{"compound": "rocksalt CaO", "space_group": "Fm-3m", "system": "geometry optimized with r2SCAN", "method": "DD-r²SCANH", "calculated minimum direct energy gap [eV]": 7.17, "measured": "smallest direct gap 7.08 eV (assigned to Γ though others put the least direct gap at X, at an unstated temperature)"}
{"compound": "CdSb-type ZnSb", "method": "HSE06", "calculated minimum direct energy gap [eV]": 0.95}
{"compound": "Cu2ZnSiS4", "space_group": "Pmn21", "method": "LAK", "calculated minimum direct energy gap [eV]": 1.89, "measured": "smallest direct gap 3.32 eV (wurtz-stannite, 300 K)"}
{"compound": "Ba3ThSe7", "space_group": "Imm2", "method": "r²SCAN+D4", "calculated minimum direct energy gap [eV]": 1.24}
{"compound": "Na3WO4Cl", "space_group": "P4/nmm", "method": "r2SCAN", "calculated minimum direct energy gap [eV]": 5.29}
{"compound": "HoVO4", "space_group": "I41/amd", "method": "revTPSS", "remark": "4f levels left out", "calculated minimum direct energy gap [eV]": 3.03, "measured": "band gap 3.79 eV (optical absorption)"}
{"compound": "Cs2CdGe3Se8", "space_group": "P212121", "method": "MS2", "calculated minimum direct energy gap [eV]": 2.07, "measured": "band gap 2.49 eV (orthorhombic)"}
{"compound": "Eu2ZnGe2OS6", "space_group": "P-421m", "method": "r²SCAN0", "calculated minimum direct energy gap [eV]": 3.13, "measured": "band gap 2.35 eV (powder, diffuse reflectance)"}
{"compound": "Cs2Hg3I8", "space_group": "Cm", "system": "geometry optimized at the r²SCAN+rVV10 level", "method": "G₀W₀@r²SCAN", "calculated minimum direct energy gap [eV]": 3.30}
{"compound": "Li2In2SiS6", "space_group": "Cc", "method": "HSE06+D3", "calculated minimum direct energy gap [eV]": 3.27, "measured": "band gap 3.61 eV"}
{"compound": "skutterudite IrSb3", "method": "HSE06, corrected for spin-orbit coupling", "calculated minimum direct energy gap [eV]": 0.75}
{"compound": "L21 Ru2HfSn", "method": "HSE06", "calculated minimum direct energy gap [eV]": 0.40}
{"compound": "spinel-type K2Cd(CN)4", "method": "BEEF-vdW", "calculated minimum direct energy gap [eV]": 6.10}
{"compound": "In2Te3", "space_group": "Imm2", "system": "geometry optimized at the r²SCAN+rVV10 level", "method": "HISS", "calculated minimum direct energy gap [eV]": 1.24, "measured": "In2Te3 (F-43m): smallest direct gap 1.14 eV (298 K)"}
{"compound": "Cd4As2I3", "space_group": "Pa-3", "system": "geometry optimized at the r²SCAN+rVV10 level", "method": "G₀W₀@r²SCAN", "calculated minimum direct energy gap [eV]": 2.35}
{"compound": "Sr2SnSe5", "space_group": "P21212", "method": "HSE06+D3", "calculated minimum direct energy gap [eV]": 1.80}